PBEsol run on chalcopyrite As2MgSi (I-42d) finished: unit-cell edge length a = 5.936 Å, lattice parameter c = 10.62 Å, density ρ = 3.590 g/cm3, nearest-neighbor distance averaged over all atoms = 2.425 Å; vs experimental value: a = 5.908, c = 10.6 Å
r²SCAN run on Bi2Se (P-3m1) finished: unit-cell edge length a = 4.237 Å, lattice parameter c = 24.44 Å, density ρ = 8.685 g/cm3, nearest-neighbor distance averaged over all atoms = 3.012 Å, min. Se–1NN distance = 2.948 Å, maximum first-shell bond length around selenium = 3.342 Å
PBEsol run on In6O12W (R-3), biaxially strained by -1.5% in the (0001) plane finished: unit-cell edge length a = 9.358 Å, lattice parameter c = 9.063 Å, density ρ = 7.717 g/cm3, nearest-neighbor distance averaged over all atoms = 2.005 Å, min. W–1NN distance = 1.928 Å, maximum first-shell bond length around tungsten = 1.928 Å; vs experimental value: unstrained In6O12W (R-3): a = 9.472, c = 8.939 Å (diffraction)
PBE run on CoNi3Si8 (Cmmm) finished: unit-cell edge length a = 7.648 Å, unit-cell parameter b = 10.79 Å, lattice parameter c = 3.831 Å, density ρ = 4.828 g/cm3, nearest-neighbor distance averaged over all atoms = 2.324 Å
PBE run on Cd7SSe2Te4 (Cm), biaxially strained by -0.8% in the (001) plane finished: unit-cell edge length a = 32.12 Å, unit-cell parameter b = 4.492 Å, lattice parameter c = 6.442 Å, density ρ = 5.420 g/cm3, nearest-neighbor distance averaged over all atoms = 2.702 Å, min. S–1NN distance = 2.577 Å
PBE run on Hf2S3Se4Sn2Te, 2D form finished: unit-cell edge length a = 7.519 Å, unit-cell parameter b = 13.64 Å, nearest-neighbor distance averaged over all atoms = 2.590 Å, thickness between the outermost atoms = 3.369 Å, min. Hf–1NN distance = 2.441 Å, maximum first-shell bond length around hafnium = 3.005 Å
PBE+D3(BJ) run on PtS2 (P-3m1), +2% biaxial strain in the (0001) plane finished: unit-cell edge length a = 3.655 Å, lattice parameter c = 4.518 Å, density ρ = 8.235 g/cm3, nearest-neighbor distance averaged over all atoms = 2.413 Å, min. S–1NN distance = 2.413 Å, maximum first-shell bond length around sulfur = 2.413 Å; vs experimental value: unstrained PtS2 (CdI2 type, P-3m1): a = 3.537 Å; unstrained PtS2 (hexagonal, P-3m1): density = 7.66 g/cm³ (powder)
LDA run on C4Si2TaTi5 (P-3m1) finished: unit-cell edge length a = 3.041 Å, lattice parameter c = 17.55 Å, density ρ = 6.195 g/cm3, nearest-neighbor distance averaged over all atoms = 2.187 Å